Calculated properties

Task: estimate the HSE result for Rb$_4$K$_6$Tl$_5$Cl$_{15}$ (space group #12).
Answer: calculated smallest direct gap 4.82 eV and calculated E$_{gap}$ with SO coupling 4.15 eV

Task: estimate the HSE result for YCd2SbO6 (space group R3).
Answer: calculated smallest direct gap 3.54 eV and density ρ 6.73 g cm⁻³

Task: estimate the r²SCAN result for K2LiNbO4 (space group P21).
Answer: calculated smallest direct gap 5.17 eV

Task: estimate the HSE result for CaCO$_3$ (space group #155).
Answer: calculated smallest direct gap 7.44 eV

Task: estimate the HSE result for Ag3BiO3 (space group I41).
Answer: calculated smallest direct gap 2.66 eV

Q: What does HSE give for Sn3O(PO4)F (space group P3)?
A: The calculated smallest direct gap is 3.34 eV.
Experimentally, Sn3O(PO4)F (P21/c) has a band gap of 3.62 eV (powder, 295 K, diffuse reflectance).

Task: estimate the HSE result for γ-Sn$_3$N$_4$.
Answer: calculated smallest direct gap 1.64 eV
Experimentally, it has a band gap of 1.6 eV (powder, soft X-ray absorption and emission spectroscopy).

Task: estimate the HSE06+D3 result for ZrP$_2$S$_6$ (space group #84).
Answer: calculated smallest direct gap 2.84 eV, density ρ 2.84 g cm⁻³ and formation energy with respect to competing phases -5 meV per atom

Q: What does GGA-PBE give for Zn$_3$PI$_3$ (space group #160)?
A: The calculated smallest direct gap is 1.58 eV.

Task: estimate the HSE result for Sr$_5$Ag$_2$O$_8$ (space group #139).
Answer: calculated smallest direct gap 2.34 eV

Task: estimate the HSE result for CsAc$_2$CuS$_4$ (space group #63).
Answer: calculated smallest direct gap 2.27 eV

Task: estimate the r²SCAN+U result for Li$_2$FeTcO$_6$ (space group #146).
Answer: calculated smallest direct gap 1.33 eV